First-principles data

We ran mBEEF on SnPb3STe3 [P3m1] and found that its E_f is -0.28 eV per atom.
We ran PET-OMAD-S (machine-learned potential) on La2RhPt3Ge4 [P-4m2] and found that its incompressibility is 134 GPa.
In the lab, Cu3AsS4 (Pmn21) shows a volume of 18.46 Å³/atom (diffraction). We ran PBEsol on Cu3AsS4 [Pmn21] and found that its volume per atom is 17.8 A^3/atom.
When Pb2CdH6 [I4/mmm] is calculated with SCAN+rVV10, the density of states N(E) averaged over approximately EF ± 0.2 eV is 0.081 states/eV per atom.
When NaScAg2Cl6 [R3] (at 3 GPa) is calculated with r2SCAN (remark: doubtful), the effective mass of electrons is 2.88 mₑ.
When ZnPb3S3Se [Pmmm] is calculated with HSE06, the computed band gap is 0.00 eV.
We ran TASK on FeCuO3 [R-3] and found that its magnetic moment is 0.00 μB per atom.
When Nb4FeCu3 [P4/mmm] is calculated with PBEsol, the density of states N(E) averaged over approximately EF ± 0.2 eV is 1.013 states/eV per atom, the arithmetic mean of the Voigt and Reuss shear moduli is 54.77 GPa, the modulus of elasticity (Hill average) is 149.6 GPa, the C11 is 250.5 GPa, the C12 is 138.5 GPa and the C13 is 161.9 GPa.